crystal; space group; functional; remark; result; measured
tetragonal LiErTe2; I41/amd, tetragonal; hybrid DFT (HSE06); 4f levels left out; calculated least direct gap 1.53 eV; -
orthorhombic VWRe2B4; Pmm2, orthorhombic; DFT (r2SCAN); -; volume 9.8 Å³ per atom; -
trigonal Pt6BeHg2; P-3m1, trigonal; DFT (r2SCAN); -; energy of formation -0.09 eV per atom; -
rutile HfO2; P42/mnm; DFT (r2SCAN); -; energy of formation -3.76 eV per atom; HfO2 (P21/c): formation enthalpy = -3.955 eV/atom (298 K, Barin thermochemical tables)
tetragonal Cs4SiSe4; I-42m, tetragonal; DFT-PBE; -; net moment 0.00 μB per atom; -
orthorhombic CaMgPd; Pnma, orthorhombic; DFT (r2SCAN); -; net moment 0.00 μB per atom; -
Mg2Mn2CrO8; C2/m; r2SCAN+U; -; "density 4.06 g/cm³; energy above competing phases 130 meV/atom"; -
cubic Ra2AcTaO6; Fm-3m, cubic; r2SCANh; -; "calculated least direct gap 4.96 eV; density 9.10 g/cm³; energy above competing phases 12 meV/atom"; -